First-principles data

DFT-PBE predicts that LuS in F-43m has a volume of 26.5 Å³ per atom. In the lab, LuS (Fm-3m) shows a volume of 19.21 Å³/atom (diffraction).
GLLB-SC predicts that B<sub>6</sub>N<sub>5</sub>Sb in R32, rhombohedral has a mean electron mass of 0.90 electron masses.